DFT results

At the PET-OMAD-S (machine-learned potential) level, sphalerite-type CdSe (at 4 GPa) shows a cell volume per atom of 26.3 Å3/atom. In experiments on CdSe (P63mc) at ambient pressure, the volume is 28.05 Å³/atom (diffraction).

According to HSE06, Ba$_{2}$YGaS$_{5}$ [Cmc2$_{1}$] (-1% biaxial strain in the (010) plane) has a calculated band-gap energy of 2.80 eV.

According to WC, GaNbS$_{4}$ [R$\bar{3}$m] has a N(E) within ~0.2 eV of E$_{F}$ of 0.402 states/eV per atom.

According to PBE, SrFe$_{3}$NiB [P6/mmm] has a maximum atom-resolved spin moment of 2.190 μ_B.

At the LDA level, HfZrTa$_{2}$Te$_{8}$ [P2/m] (+1.2% uniaxial strain along [010]) shows a N(E) within ~0.4 eV of E$_{F}$ of 0.482 states/eV per atom.

According to rSCAN, trigonal Se [P3$_{2}$21] has a calculated band-gap energy of 0.64 eV. Experiment gives it a band gap of 1.74 eV.

According to PBE, Al4SeS3 [Pm] has a calculated smallest direct gap of 1.981 eV.

According to PBEsol, TaNbW$_{2}$ [C2/m] (C2/m order with 67% unlike pairs) has a calculated band-gap energy of 0.00 eV.

At the PBE level, MnCoPt$_{3}$Fe$_{3}$ [P$\bar{4}$m2] shows a mass per unit volume of 13.19 g/cc, an average nearest-neighbor distance of 2.624 Å, a lattice constant a of 3.750 Å, a lattice constant c of 7.763 Å and a mean Fe-site bond distance (CN = 12) of 2.666 Å.

At the PET-MAD-S 1.6 (machine-learned potential) level, PtAu [R$\bar{3}$m] shows an elastic-constant Debye temperature T$_{D}$ of 176.4 K.

At the MACE-MPA-0 (machine-learned potential) level, MgZnTe$_{2}$ [P3m1] shows a formation enthalpy of -0.69 eV/atom.

At the LDA level, TaTiRu2 [P4/mmm] (+3% biaxial strain in the (100) plane) shows a calculated band-gap energy of 0.00 eV.